When Rb5Cs3O4 (space group R3m, #160) is calculated with RPBE, the theoretical smallest direct gap is 0.747 eV.
When Zn2CdMgO4 (space group Pm, #6) (+4.5% shear strain between [100] and [010]) is calculated with r²SCAN, the mean distance to the nearest neighbour is 1.993 Å, the shortest distance from Mg to its first shell of neighbours is 1.976 Å and the longest distance from Mg to its first shell of neighbours is 2.007 Å.
When tantalum oxytribromide (space group C2/m, #12) is calculated with HSE06, the theoretical band gap is 2.76 eV.
We ran PBE+D3(BJ) on GaPO4 (space group I-4) and found that its elastic constant C33 is 59.21 GPa, its elastic constant C44 is 22.96 GPa, its Poisson's ratio (Hill average) is 0.217, its longitudinal speed of sound in a polycrystal is 4.061 km/s, its transverse speed of sound in a polycrystal is 2.441 km/s and its elastic Debye temperature is 328.8 K.
When Ga3PSb2 (space group C222_1, #20) is calculated with MACE-MPA-0 (machine-learned potential), the energy relative to the I-4m2 order is -19.55 meV/atom.
We ran GGA-PBEsol on MoP (space group P63/mmc) (+1% biaxial strain in the (0001) plane) and found that its strain normal to the (0001) plane is -0.665 %.
When NbZrHf2O8 (space group Pmm2, #25) (-1% biaxial strain in the (001) plane) is calculated with GGA-PBE (remark: doubtful: the average over energy may be far from the value at the Fermi level itself, and can even change the other way), the density of states within about 0.4 eV of the Fermi level is 0.264 states/eV per atom.
When WTiSSe3 (space group P3m1) is calculated with GFN1-xTB (tight binding), the elastic constant C33 is 79.18 GPa and the elastic constant C44 is 1.93 GPa.
We ran rev-vdW-DF2 on Sn5MgO6 (space group P4mm, #99) and found that its density is 5.521 g/cm³, its mean distance to the nearest neighbour is 2.179 Å, its lattice constant a is 3.866 Å and its mean distance from the Mg site to its 4 nearest neighbours is 1.982 Å.
When tin monoxide (space group F-43m, #216) is calculated with rVV10, the volume is 20.7 Å³/atom. As measured, SnO (P4/nmm) has a volume of 17.46 Å³/atom (diffraction).
When InLaOTe (space group R3m, #160) is calculated with MACE-MPA-0 (machine-learned potential), the elastic constant C44 is 14.37 GPa, the Poisson's ratio (Hill average) is 0.339, the longitudinal speed of sound in a polycrystal is 3.605 km/s, the transverse speed of sound in a polycrystal is 1.778 km/s and the elastic Debye temperature is 198.0 K.
We ran GGA-PBE on Fe20W3C6 (space group Fm-3m, #225) and found that its lattice constant a is 10.50 Å.
When Ag3Mg (space group Pm-3m, #221) (on the lattice of MgPd3) is calculated with r²SCAN, the density of states within about 0.2 eV of the Fermi level is 0.249 states/eV per atom and the mean Fermi velocity is 12.89 10⁵ m/s.
When GaIn3AsSb3 (space group Pmm2, #25) (+5.4% shear strain between [100] and [010]) is calculated with PW91, the energy relative to the unstrained cell is 4.567 meV/atom and the shear stress is 0.832 GPa.
We ran PET-OMAD-S (machine-learned potential) on TaTiSi4 (space group F222, #22) and found that its energy of formation is -0.63 eV/atom.
We ran GGA-PBE on rutile-type vanadium(II) fluoride (+0.5% biaxial strain in the (001) plane) and found that its lowest optical phonon at the zone centre (negative if imaginary) is 73.64 cm⁻¹.
We ran r²SCAN on Al2Nb3Hf3C4 (space group P3m1, #156) (at 2 GPa) and found that its lattice constant a is 3.205 Å, its lattice constant c is 19.06 Å, its density is 8.972 g/cm³, its mean distance to the nearest neighbour is 2.325 Å, its shortest distance from Al to its first shell of neighbours is 2.851 Å and its longest distance from Al to its first shell of neighbours is 3.205 Å.
We ran GGA-PBEsol on SnGeN2 (space group Ima2, #46) (-3% biaxial strain in the (010) plane) and found that its hole mass (harmonic mean over directions) is 0.574 m_e.
We ran MACE-MPA-0+D3(BJ) (machine-learned potential) on Sc2YN3 (space group C2/m, #12) (+1% biaxial strain in the (001) plane) and found that its energy relative to the unstrained cell is 3.321 meV/atom and its mean in-plane stress, positive in tension is 4.262 GPa.
We ran GGA-PBE on lanthanum hexaboride (space group Pm-3m, #221) (+3% shear strain between [110] and [001]) and found that its lowest optical phonon at the zone centre (negative if imaginary) is 167.1 cm⁻¹.
When MoW7 (space group P-4m2, #115) (+2% uniaxial strain along [110], other dimensions held) is calculated with GFN1-xTB (tight binding), the energy relative to the unstrained cell is 7.961 meV/atom and the uniaxial stress, positive in tension is 6.773 GPa.
When Sb2TeSe (space group P3m1, #156) is calculated with rVV10, the energy of formation is -0.17 eV/atom.
When In4P3As (space group P3m1, #156) is calculated with GGA-PBE, the energy of formation is -0.21 eV/atom.
We ran LDA on NiZnO2 (space group C2/m, #12) (remark: not the ground state) and found that its largest spin moment on one atom is 1.499 μB.